Crystal & Symmetry & System & Theory & V/N [Å3/atom] & measured \\
\hline
Rb3NbSe2Te2 & Fmm2 & - & r2SCAN & 40.5 & - \\
K2TaBr6 & Fm-3m & +1.5% biaxial strain in the (001) plane & PET-MAD-S 1.6 (machine-learned potential) & 32.1 & - \\
FeMo4 & No. 87 & - & r2SCAN & 15.0 & - \\
In2ZnN & Cmcm & - & PBEsol & 16.7 & - \\
Rh3Li2NaS6 & No. 148 & - & PBEsol & 16.2 & - \\
Mo2W & No. 2 & at 10 GPa & PET-OMAD-S (machine-learned potential) & 14.9 & - \\
W2C & P-31m & +1% biaxial strain in the (11-20) plane & PBEsol & 12.5 & - \\
Np & P4/nmm & +3.6% biaxial strain in the (001) plane & SOGGA11 & 16.9 & unstrained Np (Pnma): volume = 19.22 Å³/atom (diffraction) \\